Task: estimate the DFT-r2SCAN result for MnPd3 (space group Pm-3m, no. 221) (in the MnNi3 lattice).
Answer: lowest zone-center optical phonon frequency (negative if imaginary) 239.1 1/cm

Q: What does DFT-HSE06 give for BaCCsFO3 (space group P-6m2, no. 187) (in the CsSrCO3F lattice)?
A: The calculated E_g is 6.29 eV.

Q: What does DFT-r2SCAN give for BrCl5CsGeTl (space group Imm2, no. 44)?
A: The lowest zone-center optical phonon frequency (negative if imaginary) is 12.31 1/cm.

Q: What does PET-OMat-S+D3(BJ) (machine-learned potential) give for Ba3InN3 (space group P6_3/m, no. 176)?
A: The elastic stiffness constant C44 is 27.05 GPa, the VRH Poisson's ratio is 0.266, the longitudinal sound speed in the polycrystalline material is 4.052 km s⁻¹, the v_t (polycrystal) is 2.287 km s⁻¹ and the θ_D from elastic constants is 262.0 K.

Task: estimate the DFT-HSE06 result for Hf2O7Sc2 (space group Fd-3m, no. 227) (remark: doubtful).
Answer: hole conductivity effective mass (directional harmonic mean) 0.786 m_0

Q: What does DFT-PBEsol give for AsCoPd (space group F-43m, no. 216)?
A: The lowest zone-center optical phonon frequency (negative if imaginary) is 201.0 1/cm.

Q: What does DFT (LDA) give for RbBiSTe (space group R3m)?
A: The V/N is 31.7 Å^3/atom.

Task: estimate the PET-OMAD-S (machine-learned potential) result for GeO6SrTe (space group P312, no. 149).
Answer: average lattice thermal conductivity at 300 K 7.791 W/m-K, κ_L perpendicular to c at 300 K 9.591 W/m-K, lattice thermal conductivity parallel to c (300 K) 4.191 W/m-K and lattice thermal conductivity (κ_xx + κ_yy + κ_zz)/3 at 300 K with one isotope per element 7.916 W/m-K

Experiment gives C2CoN2S2 (C2/m) a band gap of 3.2 eV (powder, diffuse reflectance).
Task: estimate the r²SCAN+rVV10 result for C2CoN2S2 (space group C2/m, no. 12).
Answer: calculated E_g 0.80 eV

Q: What does DFT-HSE06 give for C2LuTa (space group R-3m, no. 166)?
A: The V/N is 12.5 Å^3/atom.

Q: What does DFT-HSE06 give for Cd2S2Te3Zn3 (space group R3m, no. 160) (biaxial ε_∥ = +0.8%, (0001) plane)?
A: The calculated E_g is 1.01 eV.

Task: estimate the PET-MAD-S 1.6 (machine-learned potential) result for FrS2Sc (space group P6_3/mmc, no. 194).
Answer: E_f -1.92 eV per atom